Relaxed structures from a DFT study of Ca on Si's site in Si2CN4 (Aea2)

They can include metastable forms and reference structures, such as a clean host or a free molecule. Learned potentials proposed many of the starting structures, and made any amorphous part.

A periodic cell (12 C, 1 Ca, 48 N and 23 Si atoms, charge -1, net moment 1 μB), relaxed in DD-RSH-CAM:
84
Lattice="10.9346 0 0 5.4673 -6.963 -7.2743 5.4673 6.963 -7.2743" pbc="T T T"
C 16.388 0.034 -14.377
C 10.832 -0.394 -13.526
N 10.867 0.532 -12.807
N 13.765 -1.133 -11.951
N 19.281 -1.191 -11.913
C 19.088 -0.013 -11.939
C 13.683 0.059 -11.865
N 18.853 1.157 -11.929
N 13.615 1.242 -11.742
Si 7.627 -4.096 -9.732
Si 13.159 -4.107 -9.722
Si 10.403 -2.799 -9.717
Si 15.885 -2.771 -9.745
Si 11.492 2.835 -9.696
Si 16.947 2.851 -9.719
Si 8.744 4.163 -9.699
Si 14.228 4.18 -9.692
N 10.726 -1.148 -9.517
N 16.115 -1.102 -9.498
C 10.943 0.024 -9.515
C 16.388 0.052 -9.518
N 16.657 1.214 -9.491
N 11.161 1.196 -9.446
N 17.077 -3.714 -9.145
N 11.654 -3.731 -8.963
N 8.92 -3.226 -8.963
N 14.361 -3.141 -8.975
N 7.508 3.243 -8.947
N 12.985 3.247 -8.936
N 10.247 3.783 -8.946
N 15.714 3.755 -8.949
Ca 5.972 -5.083 -7.378
Si 11.478 -4.113 -7.295
Si 8.729 -2.863 -7.269
Si 14.15 -2.758 -7.321
Si 7.688 2.801 -7.293
Si 13.132 2.865 -7.275
Si 15.905 4.115 -7.285
Si 10.395 4.174 -7.279
N 16.301 5.72 -7.158
N 11.124 -5.755 -7.097
N 8.409 -1.185 -7.115
N 13.828 -1.131 -7.097
C 8.248 -0.009 -7.134
C 13.63 0.045 -7.103
N 8.097 1.18 -7.114
N 13.432 1.213 -7.06
N 10.715 5.824 -7.074
N 7.626 -3.801 -6.467
N 12.996 -3.76 -6.531
N 15.57 -3.25 -6.451
N 10.303 -3.131 -6.543
N 6.172 3.111 -6.532
N 11.633 3.253 -6.522
N 8.882 3.795 -6.545
N 14.391 3.752 -6.531
Si 13.143 -4.147 -4.854
Si 10.433 -2.761 -4.87
Si 6.018 2.811 -4.855
Si 14.219 4.141 -4.876
Si 8.716 4.212 -4.886
Si 7.737 -4.095 -4.848
Si 4.967 -2.828 -4.811
Si 11.46 2.88 -4.844
N 5.289 -1.175 -4.734
N 10.804 -1.121 -4.659
C 5.489 -0.001 -4.665
C 10.925 0.065 -4.669
N 5.683 1.169 -4.562
N 11.045 1.25 -4.634
N 13.029 3.145 -4.162
N 10.229 3.878 -4.161
N 6.22 -3.714 -4.065
N 11.657 -3.713 -4.105
N 3.456 -3.233 -4.077
N 8.949 -3.123 -4.075
N 7.521 3.215 -4.117
N 4.794 3.778 -4.117
N 2.983 -1.128 -2.287
N 8.398 -1.137 -2.194
C 2.681 0.022 -2.195
C 8.236 0.041 -2.21
N 8.084 1.227 -2.175
N 2.36 1.172 -2.049

A periodic cell (12 C, 1 Ca, 48 N and 23 Si atoms, charge -2), relaxed in DD-RSH-CAM with forces of up to 0.12 eV/Å left:
84
Lattice="10.9346 0 0 5.4673 -6.963 -7.2743 5.4673 6.963 -7.2743" pbc="T T T"
C 16.375 0.05 -14.394
C 10.884 -0.412 -13.627
N 10.878 0.513 -12.906
C 19.104 -0.003 -11.961
N 19.3 -1.18 -11.941
N 13.836 -1.112 -11.944
N 18.867 1.163 -11.943
C 13.691 0.074 -11.841
N 13.566 1.248 -11.69
Si 7.681 -4.148 -9.766
Si 13.171 -4.093 -9.702
Si 15.923 -2.859 -9.72
Si 10.404 -2.783 -9.717
Si 16.938 2.789 -9.728
Si 11.473 2.865 -9.731
Si 8.709 4.124 -9.678
Si 14.233 4.175 -9.698
N 16.256 -1.202 -9.474
N 10.713 -1.127 -9.53
C 10.935 0.045 -9.538
C 16.431 -0.029 -9.523
N 11.155 1.216 -9.483
N 16.606 1.153 -9.532
N 17.098 -3.883 -9.208
N 11.658 -3.71 -8.964
N 8.92 -3.214 -8.969
N 12.963 3.274 -8.955
N 15.705 3.694 -8.957
N 14.401 -3.186 -8.937
N 7.496 3.157 -8.934
N 10.229 3.772 -8.939
Si 11.486 -4.09 -7.293
Si 8.734 -2.883 -7.27
Si 14.187 -2.723 -7.27
N 13.575 -1.13 -7.252
Si 7.688 2.773 -7.27
Si 13.124 2.876 -7.295
Si 15.917 4.074 -7.298
Si 10.386 4.184 -7.286
Ca 5.739 -4.788 -7.214
C 13.518 0.053 -7.18
N 5.44 5.658 -7.206
N 11.114 -5.74 -7.112
N 8.395 -1.205 -7.102
C 8.25 -0.029 -7.097
N 8.12 1.162 -7.05
N 13.44 1.24 -7.078
N 10.703 5.838 -7.094
N 14.389 3.766 -6.553
N 7.671 -3.856 -6.477
N 12.984 -3.751 -6.533
N 10.307 -3.116 -6.542
N 6.17 3.074 -6.518
N 11.632 3.275 -6.53
N 8.878 3.796 -6.54
N 15.593 -2.934 -6.446
Si 7.712 -4.087 -4.851
Si 13.148 -4.134 -4.867
Si 10.429 -2.77 -4.864
Si 11.48 2.88 -4.857
Si 8.733 4.217 -4.875
Si 14.232 4.154 -4.896
Si 4.9 -2.747 -4.835
Si 6.028 2.82 -4.833
C 10.952 0.051 -4.677
N 11.097 1.233 -4.691
N 10.804 -1.132 -4.624
C 5.451 0.038 -4.472
N 5.726 1.201 -4.491
N 5.178 -1.113 -4.386
N 13.042 3.169 -4.186
N 10.24 3.845 -4.151
N 6.185 -3.678 -4.101
N 11.643 -3.742 -4.108
N 8.935 -3.119 -4.082
N 7.531 3.245 -4.098
N 4.801 3.804 -4.121
N 3.423 -3.236 -4.046
N 2.628 1.16 -2.262
N 2.862 -1.212 -2.169
N 8.459 -1.132 -2.18
C 2.747 -0.024 -2.24
C 8.251 0.04 -2.212
N 8.051 1.218 -2.196

A periodic cell (12 C, 1 Ca, 48 N and 23 Si atoms, charge -1, net moment 1 μB), relaxed in DD-RSH-CAM:
84
Lattice="10.9346 0 0 5.4673 -6.963 -7.2743 5.4673 6.963 -7.2743" pbc="T T T"
C 16.379 0.057 -14.391
C 10.909 -0.486 -13.582
N 10.903 0.453 -12.852
N 19.299 -1.169 -11.983
N 13.825 -1.116 -11.958
C 19.109 0.011 -11.983
N 18.926 1.186 -11.97
C 13.675 0.069 -11.856
N 13.501 1.239 -11.726
Si 7.687 -4.146 -9.771
Si 13.172 -4.095 -9.704
Si 15.924 -2.865 -9.727
Si 10.409 -2.772 -9.717
Si 16.951 2.768 -9.744
Si 11.462 2.876 -9.738
Si 8.704 4.14 -9.678
Si 14.227 4.176 -9.703
N 16.25 -1.21 -9.479
N 10.718 -1.118 -9.534
C 16.437 -0.041 -9.528
C 10.933 0.055 -9.533
N 16.623 1.14 -9.537
N 11.146 1.228 -9.487
N 17.102 -3.886 -9.21
N 11.66 -3.708 -8.97
N 8.921 -3.206 -8.979
N 12.953 3.286 -8.962
N 15.705 3.669 -8.962
N 14.409 -3.201 -8.937
N 7.496 3.156 -8.939
N 10.224 3.787 -8.944
Si 11.484 -4.086 -7.296
Si 8.736 -2.878 -7.28
Si 14.185 -2.711 -7.279
N 13.574 -1.119 -7.28
Si 7.711 2.766 -7.281
Si 13.1 2.87 -7.307
Si 15.885 3.937 -7.308
Si 10.385 4.197 -7.291
Ca 5.742 -4.719 -7.226
C 13.521 0.062 -7.198
N 5.44 5.614 -7.166
N 11.126 -5.735 -7.108
N 8.396 -1.204 -7.107
C 8.244 -0.031 -7.095
N 13.454 1.25 -7.086
N 10.701 5.846 -7.089
N 8.104 1.16 -7.04
N 14.379 3.773 -6.561
N 7.667 -3.849 -6.484
N 12.983 -3.736 -6.543
N 10.302 -3.112 -6.547
N 6.19 3.101 -6.511
N 11.625 3.278 -6.535
N 8.877 3.8 -6.544
N 15.59 -2.92 -6.447
Si 7.705 -4.071 -4.857
Si 13.151 -4.11 -4.879
Si 10.43 -2.768 -4.872
Si 11.48 2.873 -4.862
Si 8.742 4.212 -4.877
Si 14.223 4.159 -4.891
Si 4.893 -2.726 -4.835
Si 6.03 2.827 -4.816
C 10.956 0.048 -4.678
N 11.107 1.228 -4.696
N 10.803 -1.135 -4.616
C 5.443 0.051 -4.475
N 5.699 1.217 -4.512
N 5.187 -1.103 -4.374
N 13.043 3.172 -4.19
N 10.243 3.84 -4.155
N 6.173 -3.677 -4.114
N 11.642 -3.749 -4.116
N 8.933 -3.119 -4.084
N 7.535 3.246 -4.1
N 4.805 3.83 -4.133
N 3.414 -3.208 -4.048
N 2.637 1.166 -2.267
C 2.742 -0.018 -2.232
C 8.276 0.037 -2.2
N 8.041 1.205 -2.214
N 2.831 -1.208 -2.136
N 8.536 -1.128 -2.123

A periodic cell (12 C, 1 Ca, 48 N and 23 Si atoms), relaxed in DD-RSH-CAM with forces of up to 0.11 eV/Å left:
84
Lattice="10.9346 0 0 5.4673 -6.963 -7.2743 5.4673 6.963 -7.2743" pbc="T T T"
C 16.389 0.021 -14.376
C 10.852 -0.387 -13.491
N 10.898 0.554 -12.791
N 13.788 -1.136 -11.984
N 19.285 -1.191 -11.9
C 13.717 0.049 -11.931
C 19.087 -0.014 -11.931
N 13.676 1.244 -11.852
N 18.853 1.157 -11.927
Si 7.627 -4.09 -9.728
Si 13.17 -4.101 -9.717
Si 10.424 -2.794 -9.733
Si 15.892 -2.748 -9.738
Si 11.489 2.84 -9.691
Si 16.943 2.863 -9.714
Si 8.741 4.173 -9.697
Si 14.227 4.197 -9.676
N 10.722 -1.145 -9.498
N 16.093 -1.079 -9.507
C 10.946 0.027 -9.518
C 16.374 0.073 -9.518
N 11.17 1.198 -9.468
N 16.646 1.234 -9.481
N 17.103 -3.659 -9.104
N 11.661 -3.729 -8.964
N 8.937 -3.223 -8.971
N 14.372 -3.14 -8.966
N 10.249 3.793 -8.952
N 12.987 3.246 -8.941
N 7.508 3.251 -8.945
N 15.719 3.781 -8.947
Ca 5.842 -5.191 -7.502
Si 11.486 -4.136 -7.303
Si 8.779 -2.804 -7.318
Si 14.152 -2.76 -7.313
Si 7.68 2.808 -7.295
Si 13.14 2.858 -7.275
Si 15.905 4.13 -7.277
Si 10.403 4.164 -7.28
N 11.12 -5.766 -7.106
N 8.301 -1.216 -7.053
N 13.852 -1.135 -7.072
C 8.183 -0.024 -7.112
C 13.649 0.04 -7.095
N 8.061 1.157 -7.127
N 13.446 1.208 -7.067
N 5.375 5.738 -7.135
N 10.713 5.813 -7.063
N 7.653 -3.846 -6.486
N 12.99 -3.76 -6.528
N 15.593 -3.259 -6.458
N 10.273 -3.177 -6.538
N 6.173 3.117 -6.532
N 11.638 3.24 -6.524
N 8.894 3.767 -6.545
N 14.39 3.76 -6.531
Si 10.43 -2.763 -4.865
Si 6.022 2.81 -4.856
Si 14.217 4.141 -4.873
Si 8.729 4.186 -4.888
Si 13.137 -4.151 -4.849
Si 7.74 -4.114 -4.772
Si 4.948 -2.818 -4.811
Si 11.465 2.873 -4.847
N 5.296 -1.177 -4.748
N 10.794 -1.125 -4.706
C 5.494 -0.002 -4.671
C 10.921 0.061 -4.683
N 5.695 1.166 -4.562
N 11.042 1.245 -4.619
N 13.029 3.137 -4.155
N 10.239 3.871 -4.151
N 6.217 -3.71 -4.076
N 11.65 -3.709 -4.104
N 3.45 -3.227 -4.074
N 8.938 -3.111 -4.07
N 7.525 3.218 -4.113
N 4.799 3.78 -4.124
N 2.978 -1.11 -2.282
N 8.389 -1.128 -2.191
C 2.662 0.032 -2.171
C 8.241 0.051 -2.201
N 8.112 1.24 -2.156
N 2.315 1.178 -2

A periodic cell (12 C, 1 Ca, 48 N and 23 Si atoms, charge +2), relaxed in DD-RSH-CAM:
84
Lattice="10.9346 0 0 5.4673 -6.963 -7.2743 5.4673 6.963 -7.2743" pbc="T T T"
C 16.463 0.008 -14.287
N 13.13 1.157 -12.108
N 19.334 1.298 -12.13
C 13.589 0.028 -11.995
C 19.225 0.095 -11.971
N 13.955 -1.09 -11.894
N 19.236 -1.078 -11.826
N 10.204 -3.057 -11.31
N 17.094 3.045 -11.32
Si 7.753 -4.328 -9.716
Si 13.09 -4.136 -9.663
Si 15.897 -3.071 -9.617
Si 10.337 -2.775 -9.622
Si 16.924 2.632 -9.637
Si 11.464 2.84 -9.622
Si 8.696 4.092 -9.58
Si 14.222 4.147 -9.648
N 16.636 0.93 -9.451
N 11.179 1.175 -9.521
C 16.551 -0.271 -9.397
C 10.906 0.017 -9.415
N 16.482 -1.477 -9.311
N 10.632 -1.139 -9.308
N 17.012 -4.442 -9.148
N 11.587 -3.731 -8.898
N 14.376 -3.284 -8.86
N 8.806 -3.205 -8.9
N 7.489 3.079 -8.88
N 12.966 3.256 -8.89
N 10.222 3.734 -8.861
N 15.727 3.699 -8.919
N 16.543 -5.528 -8.407
N 16.297 6.166 -7.519
Si 8.661 -2.744 -7.257
Si 15.914 4.368 -7.345
Si 11.451 -4.142 -7.24
Si 14.212 -2.715 -7.236
N 13.943 -1.051 -7.172
Si 7.639 2.87 -7.183
Si 13.201 2.926 -7.22
Si 10.424 4.155 -7.209
C 13.786 0.13 -7.084
N 11.261 -5.788 -6.961
N 8.346 -1.125 -6.98
N 13.641 1.311 -6.97
N 10.745 5.809 -7.016
C 8.092 0.048 -6.942
N 7.84 1.207 -6.855
N 12.906 -3.582 -6.452
N 10.128 -3.287 -6.464
N 11.676 3.234 -6.46
N 6.179 3.481 -6.465
N 8.919 3.772 -6.455
N 14.401 4.003 -6.516
N 7.468 -3.715 -6.448
N 15.597 -3.215 -6.317
Ca 5.3 -5.459 -5.913
Si 7.641 -4.081 -4.761
Si 13.164 -4.068 -4.816
Si 10.418 -2.897 -4.779
Si 11.485 2.765 -4.817
Si 5.963 2.989 -4.823
Si 8.761 4.16 -4.79
Si 14.17 4.229 -4.812
Si 4.897 -2.644 -4.73
C 11 -0.083 -4.666
N 11.195 1.092 -4.671
N 5.598 1.338 -4.688
N 10.812 -1.268 -4.624
C 5.433 0.163 -4.623
N 5.271 -1.023 -4.526
N 12.988 3.205 -4.062
N 6.116 -3.709 -4.038
N 8.919 -3.27 -4.011
N 3.395 -3.108 -3.987
N 7.466 3.316 -4.033
N 10.23 3.682 -4.04
C 8.176 0 -2.259
N 2.925 1.095 -2.318
N 7.891 1.158 -2.257
N 8.477 -1.157 -2.223
C 2.892 -0.089 -2.162
N 2.863 -1.26 -1.954
C 11.01 0.244 -0.88

A periodic cell (12 C, 1 Ca, 48 N and 23 Si atoms, charge +2), relaxed in DD-RSH-CAM with forces of up to 0.13 eV/Å left:
84
Lattice="10.9346 0 0 5.4673 -6.963 -7.2743 5.4673 6.963 -7.2743" pbc="T T T"
C 16.457 0.014 -14.302
N 13.126 1.149 -12.118
N 19.353 1.292 -12.123
C 13.585 0.02 -11.998
C 19.239 0.089 -11.966
N 13.953 -1.095 -11.893
N 19.247 -1.083 -11.821
N 10.206 -3.056 -11.307
N 17.099 3.044 -11.316
Si 7.756 -4.327 -9.707
Si 13.09 -4.142 -9.67
Si 14.232 4.149 -9.657
Si 15.894 -3.067 -9.617
Si 10.345 -2.781 -9.616
Si 16.925 2.631 -9.634
Si 11.466 2.839 -9.629
Si 8.693 4.076 -9.576
N 16.627 0.929 -9.45
N 11.173 1.177 -9.536
C 16.544 -0.271 -9.389
C 10.907 0.017 -9.426
N 16.475 -1.476 -9.293
N 10.639 -1.139 -9.318
N 17.011 -4.432 -9.137
N 11.601 -3.729 -8.896
N 14.366 -3.273 -8.87
N 8.825 -3.227 -8.884
N 7.491 3.066 -8.879
N 12.968 3.261 -8.901
N 10.226 3.734 -8.867
N 15.732 3.702 -8.916
N 16.543 -5.516 -8.39
N 16.3 6.17 -7.522
Si 14.12 -2.692 -7.269
Si 15.92 4.364 -7.341
Si 11.452 -4.13 -7.231
Si 8.705 -2.772 -7.231
N 13.883 -1.038 -7.206
Si 7.646 2.844 -7.182
Si 13.195 2.943 -7.226
Si 10.422 4.164 -7.213
C 13.743 0.145 -7.109
N 11.247 -5.782 -6.974
N 8.326 -1.153 -6.963
N 13.622 1.323 -6.985
N 10.746 5.812 -7.033
C 8.093 0.022 -6.931
N 7.85 1.188 -6.853
N 12.923 -3.618 -6.452
N 10.191 -3.238 -6.47
N 11.675 3.242 -6.461
N 6.185 3.474 -6.466
N 8.92 3.765 -6.459
N 14.403 4.004 -6.518
N 7.473 -3.715 -6.437
N 15.495 -3.171 -6.291
Ca 5.333 -5.462 -5.912
Si 7.663 -4.089 -4.769
Si 13.159 -4.089 -4.816
Si 10.435 -2.885 -4.796
Si 11.491 2.768 -4.816
Si 5.964 3.001 -4.824
Si 8.763 4.157 -4.795
Si 14.175 4.226 -4.811
Si 4.892 -2.62 -4.678
N 11.203 1.102 -4.657
N 5.595 1.346 -4.689
N 10.828 -1.258 -4.578
C 11.01 -0.075 -4.639
C 5.435 0.175 -4.622
N 5.28 -1.015 -4.529
N 6.122 -3.703 -4.051
N 12.993 3.206 -4.055
N 8.935 -3.275 -4.017
N 3.397 -3.126 -3.988
N 7.47 3.308 -4.041
N 10.232 3.685 -4.039
C 8.186 -0.001 -2.267
N 2.9 1.082 -2.311
N 7.91 1.159 -2.267
N 8.479 -1.159 -2.228
C 2.874 -0.102 -2.168
N 2.85 -1.276 -1.973
C 11.009 0.25 -0.877

A periodic cell (12 C, 48 N and 24 Si atoms), relaxed in DD-RSH-CAM with forces of up to 0.20 eV/Å left:
84
Lattice="10.9346 0 0 5.4673 -6.963 -7.2743 5.4673 6.963 -7.2743" pbc="T T T"
C 10.943 0.009 -14.341
C 16.421 0.003 -14.345
N 13.894 -1.171 -11.892
N 19.294 -1.18 -11.874
C 13.683 0.002 -11.919
C 19.15 0.004 -11.921
N 13.473 1.174 -11.906
N 19.008 1.189 -11.928
Si 7.685 -4.15 -9.69
Si 13.149 -4.141 -9.692
Si 10.413 -2.81 -9.689
Si 15.887 -2.823 -9.693
Si 11.481 2.825 -9.69
Si 16.947 2.811 -9.687
Si 8.742 4.145 -9.685
Si 14.217 4.149 -9.691
N 10.74 -1.167 -9.462
N 16.237 -1.184 -9.486
C 10.946 0.007 -9.491
C 16.415 -0.004 -9.495
N 11.153 1.181 -9.479
N 16.599 1.172 -9.467
N 11.647 -3.751 -8.932
N 17.116 -3.765 -8.932
N 8.912 -3.203 -8.93
N 14.384 -3.206 -8.933
N 7.517 3.192 -8.93
N 12.983 3.212 -8.931
N 10.247 3.76 -8.932
N 15.719 3.761 -8.932
Si 6.009 -4.138 -7.263
Si 11.483 -4.142 -7.266
Si 8.744 -2.817 -7.263
Si 14.212 -2.807 -7.271
Si 7.679 2.817 -7.26
Si 13.152 2.829 -7.264
Si 10.415 4.149 -7.266
Si 15.883 4.155 -7.264
N 13.874 -1.163 -7.074
C 8.212 0.001 -7.062
C 13.685 0.013 -7.078
N 10.746 5.792 -7.057
N 16.22 5.796 -7.052
N 5.664 -5.777 -7.04
N 11.163 -5.787 -7.045
N 8.417 -1.174 -7.05
N 8.006 1.175 -7.031
N 13.496 1.19 -7.041
N 7.512 -3.754 -6.505
N 12.982 -3.743 -6.507
N 10.246 -3.211 -6.506
N 15.713 -3.191 -6.506
N 6.179 3.215 -6.505
N 11.647 3.209 -6.507
N 8.913 3.759 -6.507
N 14.379 3.774 -6.505
Si 7.681 -4.144 -4.84
Si 13.16 -4.14 -4.844
Si 4.949 -2.806 -4.838
Si 10.421 -2.825 -4.84
Si 6.006 2.831 -4.839
Si 11.477 2.811 -4.843
Si 8.746 4.148 -4.841
Si 14.201 4.152 -4.836
C 10.953 -0.009 -4.651
N 5.289 -1.164 -4.622
N 10.77 -1.187 -4.623
C 5.473 0.015 -4.644
N 5.654 1.192 -4.624
N 11.136 1.169 -4.638
N 11.652 -3.773 -4.082
N 6.181 -3.749 -4.082
N 3.445 -3.189 -4.08
N 8.918 -3.209 -4.081
N 7.51 3.214 -4.082
N 12.98 3.195 -4.082
N 4.776 3.777 -4.084
N 10.246 3.75 -4.084
N 2.923 -1.183 -2.175
N 8.428 -1.169 -2.201
C 2.746 -0.004 -2.211
C 8.215 0.004 -2.227
N 2.562 1.173 -2.2
N 8.001 1.176 -2.213

A periodic cell (12 C, 1 Ca, 48 N and 23 Si atoms, charge +3, atomic moments summing to 0.7 μB), relaxed in r2SCAN with forces of up to 0.18 eV/Å left:
84
Lattice="10.9346 0 0 5.4673 -6.963 -7.2743 5.4673 6.963 -7.2743" pbc="T T T"
C 16.442 0.017 -14.295
C 11.72 0.026 -13.692
N 12.244 1.058 -13.287
N 19.226 1.252 -12.196
C 19.25 0.06 -11.912
Si 13.013 2.168 -11.93
N 13.717 -1.41 -11.721
N 19.359 -1.114 -11.672
C 13.684 -0.274 -11.357
N 11.565 2.933 -11.382
N 13.611 0.893 -10.99
Si 14.134 4.056 -9.855
Si 13.172 -4.247 -9.761
Si 10.441 -2.957 -9.781
Si 15.82 -2.686 -9.751
Si 8.782 4.26 -9.786
Si 11.427 2.756 -9.658
Si 16.92 2.96 -9.743
Si 7.61 -4.076 -9.573
N 16.077 -1.037 -9.561
C 16.331 0.148 -9.521
N 16.58 1.324 -9.435
N 11.04 1.049 -9.317
C 10.818 -0.103 -9.136
N 11.645 -3.911 -9.025
N 14.32 -3.159 -9.018
N 8.923 -3.147 -8.983
N 12.962 3.155 -8.96
N 7.508 3.361 -9.026
N 10.243 3.772 -8.963
N 15.68 3.98 -9.011
N 10.546 -1.318 -8.92
N 17.024 -3.541 -8.784
Si 9.373 -2.132 -7.689
N 6.128 -3.417 -7.377
Si 14.203 -2.672 -7.375
Si 7.645 2.965 -7.362
Si 11.515 -4.162 -7.317
Si 13.209 2.932 -7.262
Si 10.438 4.152 -7.275
Si 15.909 4.41 -7.296
Ca 15.113 -5.577 -7.249
N 13.881 -1.073 -7.057
C 8.124 0.136 -7.068
N 7.884 1.3 -7.123
N 10.815 5.79 -7.064
N 8.342 -1.067 -6.957
C 13.795 0.138 -7.034
N 13.705 1.334 -6.952
N 11.153 -5.75 -6.91
N 5.485 6.135 -6.94
N 15.786 -3.226 -6.688
N 13.081 -3.767 -6.625
N 10.332 -3.079 -6.644
N 6.157 3.356 -6.583
N 11.666 3.185 -6.516
N 8.916 3.791 -6.546
N 14.363 4.041 -6.537
Si 5.993 2.759 -4.965
Si 13.166 -4.073 -4.909
Si 5.05 -2.889 -4.925
Si 10.293 -2.888 -4.931
Si 8.747 3.98 -4.855
C 5.534 -0.077 -4.792
N 5.524 1.133 -4.815
Si 11.51 2.743 -4.843
Si 14.187 4.203 -4.805
N 5.554 -1.289 -4.726
N 10.484 -1.234 -4.562
C 10.829 -0.073 -4.626
N 11.15 1.096 -4.644
N 8.79 -3.496 -4.253
N 11.627 -3.755 -4.186
N 3.479 -3.112 -4.198
N 7.536 2.946 -4.177
N 4.834 3.802 -4.169
N 10.266 3.694 -4.091
N 12.977 3.204 -4.026
N 8.182 -1.242 -2.515
N 3.049 -1.049 -2.285
C 8.19 -0.067 -2.315
C 2.697 0.098 -2.161
N 8.252 1.134 -1.996
N 2.332 1.24 -1.974

A periodic cell (12 C, 1 Ca, 48 N and 23 Si atoms, charge +1, atomic moments summing to 0.7 μB), relaxed in r2SCAN with forces of up to 0.16 eV/Å left:
84
Lattice="10.9346 0 0 5.4673 -6.963 -7.2743 5.4673 6.963 -7.2743" pbc="T T T"
C 16.464 0.018 -14.279
N 19.386 1.315 -12.125
C 19.234 0.107 -11.962
N 13.139 1.149 -12.009
C 13.592 0.013 -11.923
N 13.963 -1.126 -11.825
N 19.183 -1.081 -11.794
N 10.22 -3.001 -11.329
N 17.089 2.999 -11.344
Si 7.768 -4.328 -9.721
Si 13.086 -4.129 -9.669
Si 16.941 2.62 -9.651
Si 11.46 2.867 -9.656
Si 14.234 4.135 -9.672
Si 15.908 -3.075 -9.619
Si 10.331 -2.757 -9.626
Si 8.689 4.093 -9.589
N 11.131 1.216 -9.482
C 16.573 -0.285 -9.382
C 10.882 0.04 -9.382
N 16.624 0.933 -9.43
N 16.544 -1.504 -9.293
N 10.627 -1.133 -9.258
N 17.015 -4.452 -9.174
N 11.574 -3.736 -8.923
N 14.372 -3.267 -8.886
N 8.797 -3.186 -8.913
N 7.514 3.037 -8.891
N 12.977 3.236 -8.919
N 15.743 3.697 -8.939
N 10.234 3.778 -8.882
N 16.515 -5.53 -8.426
N 16.311 6.142 -7.513
Si 15.916 4.364 -7.357
Si 11.448 -4.106 -7.245
Si 8.635 -2.809 -7.235
Si 14.219 -2.725 -7.236
N 13.849 -1.058 -7.22
Si 7.643 2.845 -7.185
Si 13.213 2.929 -7.238
Si 10.428 4.159 -7.219
C 13.779 0.139 -7.1
N 11.221 -5.759 -6.96
N 10.788 5.794 -6.984
N 8.269 -1.181 -6.939
C 8.059 0.011 -6.906
N 13.718 1.343 -6.947
N 7.847 1.199 -6.808
N 7.472 -3.824 -6.478
N 12.915 -3.61 -6.481
N 10.164 -3.223 -6.496
N 11.673 3.203 -6.485
N 6.176 3.473 -6.481
N 8.917 3.777 -6.47
N 14.39 4.042 -6.536
N 15.609 -3.125 -6.371
Ca 5.333 -5.343 -6.003
Si 7.635 -4.083 -4.798
Si 13.173 -4.06 -4.843
Si 10.428 -2.914 -4.812
Si 4.871 -2.631 -4.786
Si 11.499 2.756 -4.831
Si 5.958 3.001 -4.833
Si 8.77 4.152 -4.795
Si 14.17 4.25 -4.823
N 11.199 1.092 -4.656
N 5.53 1.373 -4.673
C 11.029 -0.102 -4.629
C 5.393 0.179 -4.583
N 10.872 -1.301 -4.544
N 5.251 -1.016 -4.437
N 6.102 -3.697 -4.071
N 13.014 3.182 -4.082
N 7.477 3.284 -4.053
N 10.251 3.685 -4.054
N 8.918 -3.265 -4.04
N 3.371 -3.074 -3.997
N 2.963 1.098 -2.303
N 8.471 -1.177 -2.204
C 8.176 -0.005 -2.247
N 7.897 1.168 -2.237
C 2.877 -0.097 -2.136
N 2.796 -1.277 -1.901
C 11.015 0.215 -0.911

A periodic cell (12 C, 1 Ca, 48 N and 23 Si atoms, charge +1, net moment 1 μB), relaxed in DD-RSH-CAM:
84
Lattice="10.9346 0 0 5.4673 -6.963 -7.2743 5.4673 6.963 -7.2743" pbc="T T T"
C 16.385 0.026 -14.374
C 10.85 -0.411 -13.468
N 10.893 0.529 -12.763
N 13.823 -1.14 -11.954
N 19.263 -1.198 -11.906
C 13.732 0.046 -11.937
C 19.078 -0.018 -11.93
N 13.674 1.242 -11.891
N 18.853 1.153 -11.915
Si 7.715 -4.138 -9.765
Si 15.834 -2.689 -9.771
Si 13.163 -4.112 -9.72
Si 10.433 -2.776 -9.736
Si 11.484 2.847 -9.699
Si 16.95 2.876 -9.716
Si 8.741 4.16 -9.705
Si 14.225 4.197 -9.684
N 10.711 -1.135 -9.488
C 10.931 0.04 -9.513
C 16.43 0.069 -9.481
N 11.147 1.21 -9.467
N 16.664 1.228 -9.476
N 16.194 -1.103 -9.431
N 17.122 -3.639 -9.112
N 11.658 -3.725 -8.965
N 8.928 -3.223 -8.969
N 14.379 -3.142 -8.972
N 12.985 3.245 -8.954
N 10.247 3.809 -8.96
N 15.717 3.776 -8.95
N 7.51 3.253 -8.941
Ca 5.841 -5.228 -7.418
Si 11.49 -4.136 -7.304
Si 8.794 -2.797 -7.304
Si 14.148 -2.754 -7.309
Si 7.684 2.805 -7.291
Si 13.141 2.858 -7.291
Si 15.906 4.12 -7.279
Si 10.406 4.174 -7.288
N 11.117 -5.762 -7.107
N 8.293 -1.221 -7.059
N 13.844 -1.134 -7.092
C 8.185 -0.026 -7.116
C 13.643 0.043 -7.107
N 8.067 1.154 -7.132
N 13.441 1.21 -7.076
N 5.38 5.726 -7.12
N 10.702 5.819 -7.058
N 7.64 -3.832 -6.498
N 12.998 -3.766 -6.533
N 10.283 -3.169 -6.537
N 15.604 -3.243 -6.471
N 6.174 3.109 -6.533
N 11.64 3.244 -6.535
N 8.901 3.766 -6.543
N 14.388 3.754 -6.537
Si 13.14 -4.156 -4.853
Si 10.432 -2.765 -4.862
Si 6.017 2.805 -4.858
Si 11.473 2.857 -4.875
Si 14.221 4.149 -4.886
Si 8.722 4.179 -4.891
Si 7.739 -4.113 -4.778
Si 4.945 -2.813 -4.813
N 5.29 -1.175 -4.738
N 10.782 -1.122 -4.693
C 5.487 0 -4.663
C 10.921 0.06 -4.672
N 5.682 1.169 -4.553
N 11.056 1.244 -4.598
N 13.032 3.13 -4.16
N 6.213 -3.713 -4.088
N 11.653 -3.711 -4.105
N 3.446 -3.222 -4.081
N 8.937 -3.116 -4.077
N 7.524 3.21 -4.114
N 4.796 3.782 -4.122
N 10.246 3.848 -4.144
N 2.932 -1.111 -2.282
N 8.398 -1.126 -2.192
C 2.607 0.018 -2.179
C 8.247 0.051 -2.199
N 8.123 1.241 -2.149
N 2.234 1.17 -2.006
